First-principles data

PBE run on Al1 N4 Sc2 Y1 (P2/m, #10) finished: formation energy = -1.5 eV atom⁻¹
PBE run on alpha-MnTe (P63/mmc), +0.5% uniaxial strain along [1-100] finished: average volume per atom = 23 Å³ per atom [expt.: unstrained MnTe (P63/mmc): volume 25.20 Å³/atom (diffraction)]
PET-MAD-S 1.6+D3(BJ) (machine-learned potential) run on KSbS2 (R-3m), on the lattice of KYS2 finished: C44 = 32.20 GPa
PBE+D3(BJ) run on Be1 Br1 Cl1 (Ima2, #46) finished: effective mass of electrons = 0.44 m_0